Calculated properties

Formula & Space group & Case & Theory & Remark & Result & lab value \\
\hline
triclinic AlRbBrCl$_5$ & No. 1 & - & HSE06 & doubtful: it includes the strain energy of another functional's geometry & E$_{mix}$ (ref. RbAlBr$_6$ and RbAlCl$_6$, both P1) -53.42 meV atom⁻¹ & - \\
rhombohedral HfSnO$_3$ & No. 160 & - & PBEsol & - & average high-frequency dielectric constant 5.823; long-wavelength index of refraction (isotropic average) 2.413; optical birefringence (extraordinary minus ordinary) -0.086 & - \\
trigonal TlKS & No. 156 & - & QSGW & - & computed min. direct gap 3.083 eV & - \\
Sr2BrCl3 & P-4m2 & - & r²SCAN & - & average volume per atom 29.9 Å³/atom & - \\
In2S3 & C2/m & +2% biaxial strain in the (001) plane & PET-OMat-S+D3(BJ) (machine-learned potential) & - & average volume per atom 23.4 Å³/atom & unstrained In2S3 (R-3c): volume 21.83 Å³/atom (diffraction) \\
Mn2GaSi & P4/mmm & - & PBEsol & - & C$_{12}$ 107.9 GPa; C$_{13}$ 136.0 GPa; C$_{33}$ 194.9 GPa; C$_{44}$ 99.75 GPa; max. atomic spin moment m$_s$ 1.981 μ_B; Poisson's ratio (Hill) 0.330 & - \\
tetragonal Cu$_8$Ru & No. 139 & - & LDA & - & electronic DOS in a window of about ±0.2 eV centered on the Fermi energy 0.694 states/eV per atom & - \\
rhombohedral Al$_2$CuAg & No. 160 & - & HSE06 & doubtful & avg. Fermi velocity v$_F$ 8.449 10⁵ m/s & - \\
monoclinic AlSiTe$_3$ & No. 12 & - & rVV10 & - & computed min. direct gap 1.040 eV & - \\
rhombohedral Sc$_3$LuO$_6$ & No. 146 & - & MACE-MPA-0 (machine-learned potential) & - & average volume per atom 12.3 Å³/atom & - \\
pyrite-type GeN$_2$ & - & - & PET-MAD-S 1.6 (machine-learned potential) & - & isotropic average of the lattice thermal conductivity tensor at 300 K 56.99 W/m-K; average lattice thermal conductivity of the isotopically pure crystal at 300 K 63.84 W/m-K & - \\
ordered Cs₀.₅Rb₀.₅MgSb & P4mm & - & PBEsol on HSE06 bands+SOC & - & one-third of the trace of the electron mobility tensor at 300 K 119.3 cm2/V·s; electron mobility in the ab plane at 300 K 160.4 cm2/V·s; μ$_e$ along c at 300 K 37.05 cm2/V·s; hole mobility μ$_h$ at 300 K (averaged over directions) 53.94 cm2/V·s; hole mobility in the ab plane at 300 K 74.01 cm2/V·s; μ$_h$,c (300 K) 13.80 cm2/V·s & - \\
tetragonal Al$_4$GaAs$_2$Sb$_3$ & No. 119 & - & TM & - & m$_e$* 0.29 m_e & - \\
hexagonal In$_3$As$_2$Sb & No. 186 & - & PBEsol & without LO-TO splitting & highest phonon wavenumber at q = 0 (without LO–TO splitting) 210 cm-1 & - \\
GaAl2N3 & P31m & - & HSE06 & - & computed min. direct gap 4.754 eV & GaAl2N3 (alloy, P63mc): band gap 4.87 eV (film, optical transmittance and reflectance) \\
tetragonal Ag$_3$Sc$_2$Ba & No. 123 & - & LDA & doubtful: it includes the strain energy of another functional's geometry & enthalpy of formation -0.23 eV/atom & - \\